Simulation summary

Experimentally, MgTe (P63mc) has a volume of 33.00 Å³/atom (diffraction).
Q: What does r2SCAN+rVV10 give for wurtzite MgTe (P63mc)?
A: The volume is 33.4 Å³/atom.